When Pb7O7BBr3 (C2/c, monoclinic) (geometry optimized with r2SCAN) is calculated with r²SCAN with independent particles and HSE06's gap, where absorption reaches 1 per μm, the computed optical gap is 3.31 eV.
When Lu5Sn3 (P63/mcm) is calculated with AM05, the volume is 26 Å³ per atom.
When hexagonal Laves phase Ru2Gd is calculated with optB86b-vdW, the lattice constant a is 5.234 Å and the lattice constant c is 8.939 Å. When Ru2Gd (P63/mmc) is measured, a = 5.271, c = 8.904 Å (MgZn2 type).
We ran HSE on CdI2-type iron(II) iodide and found that its computed band gap is 2.9 eV.
When tantalum(V) nitride (Cmcm, orthorhombic) is calculated with AM05 (remark: without LO-TO splitting), the top optical phonon is 884 cm⁻¹. Experimentally, Ta3N5 (orthorhombic Ta3N5, Cmcm) has a highest zone-centre phonon of 910 cm⁻¹ (film, 300 K, Raman spectroscopy).
When rock-salt europium telluride (Fm-3m, cubic) is calculated with DFT-LDA, the isotropic shear modulus is 29.1 GPa, the isotropic Young's modulus is 71.6 GPa, the isotropic Poisson's ratio is 0.229, the elastic constant C11 is 125 GPa, the elastic constant C12 is 3.5 GPa and the elastic constant C13 is 3.5 GPa. Experiment gives it a C11 of 93.6 GPa (single crystal, 77.6 K, ultrasonic velocities) and a C12 of 6.7 GPa (single crystal, 77.6 K, ultrasonic velocities).
When rock-salt LaS (Fm-3m) is calculated with PBE+D3 (remark: without LO-TO splitting), the top optical phonon is 267 cm⁻¹.
We ran BEEF-vdW on modified-fluorite ruthenium dioxide and found that its isotropic shear modulus is 143 GPa, its isotropic Young's modulus is 363 GPa, its isotropic Poisson's ratio is 0.270, its elastic constant C11 is 438 GPa, its elastic constant C12 is 176 GPa and its elastic constant C13 is 176 GPa.